1. LiB3S5 (#1): r2SCAN volume 18.2 Å³/atom
2. Ta3SBr7 (#8), uniaxial strain ∥ [010]: +3%: rev-vdW-DF2 volume 25.3 Å³/atom
3. Ta13Cu3 (#38): r2SCAN+SOC volume 17.0 Å³/atom
4. Ir2Ti (#227): OFR2 volume 15.6 Å³/atom
5. thortveitite-type Sc2Ge2O7 (#12), 9 GPa: r2SCAN volume 11.9 Å³/atom
6. α-cristobalite GeO2, (100) biaxial strain, ε = +2.4%: PBEsol volume 15.5 Å³/atom [measured: unstrained GeO2 (P42/mnm): volume 9.22 Å³/atom (diffraction)]
7. CdCaPH (#186), (0001) biaxial strain, ε = -1%: PET-OMat-S (machine-learned potential) volume 19.1 Å³/atom
8. PtCo2 (#164), (0001) biaxial strain, ε = +2%: WC volume 12.8 Å³/atom
9. SnHf3 (#223): r2SCAN+SOC volume 21.5 Å³/atom
10. elpasolite GaKCs2F6: PET-OMat-S (machine-learned potential) volume 19.2 Å³/atom
11. ordered Cd0.2Mg0.8S0.4Se0.6 (#44): HSE06 volume 25.4 Å³/atom
12. YS (P63/mmc), started as wurtzite: r2SCAN volume 25.7 Å³/atom [measured: YS (Fm-3m): volume 20.65 Å³/atom (diffraction)]
13. BaTi2AlO6 (Cm): PBEsol volume 11.0 Å³/atom
14. NiPtFe3V (#25), 2.5 GPa: PBEsol (remark: doubtful) volume 11.8 Å³/atom
15. Ag3AsS4 (#31), 0.5 GPa: PET-OMat-S+D3(BJ) (machine-learned potential) volume 21.4 Å³/atom [measured: Ag3AsS4 (Pmn21) at ambient pressure: volume 22.33 Å³/atom (diffraction)]
16. UCs2O4 (#139), (001) biaxial strain, ε = +0.75%: PET-OMat-S+D3(BJ) (machine-learned potential) volume 20.8 Å³/atom
17. C4H20B4Cl2N2O6 (P-1), at 2 GPa: rVV10 volume 8.3 Å³/atom
18. AuPtCa2 (#38), uniaxial strain ∥ [100]: +2.4%: vdW-DF2 volume 26.0 Å³/atom
19. NiAuF6 (#143): PBEsol volume 13.0 Å³/atom
20. Sc3P2Bi (P63/mmc), -4.5% uniaxial strain along [0001]: PBEsol volume 20.2 Å³/atom
21. CrSeBr (#12), parallel (FM) spin order: LDA+U volume 22.3 Å³/atom
22. AlIrO4 (#109): r2SCAN volume 9.8 Å³/atom
23. Ru3CoSc4C8 (#121), 3 GPa: r2SCAN volume 11.1 Å³/atom
24. Ga2B3NP4 (#160): r2SCAN volume 13.8 Å³/atom
25. NbB (#62): PBEsol volume 11.2 Å³/atom [measured: NbB (Cmcm): volume 11.39 Å³/atom (diffraction)]
26. Al2ScP6 (#191): PBEsol volume 17.4 Å³/atom
27. TlY2CsTe4 (#187), (0001) biaxial strain, ε = +1.2%: PBEsol volume 35.7 Å³/atom
28. CaO2 (#139), 4 GPa: AM05 volume 11.6 Å³/atom
29. ordered CsAlSe1.5S0.5 (#6): LDA volume 33.9 Å³/atom
30. C10H8Cl2AgI2N2 (#2): r2SCAN+D3(BJ)-ATM volume 13.8 Å³/atom
31. ordered In0.5Ga1.5Al2NSb3 (#8): PBEsol volume 26.0 Å³/atom
32. Sn2CrO6 (#136), uniaxial strain ∥ [110]: -1.6%: MACE-MPA-0 (machine-learned potential) volume 11.6 Å³/atom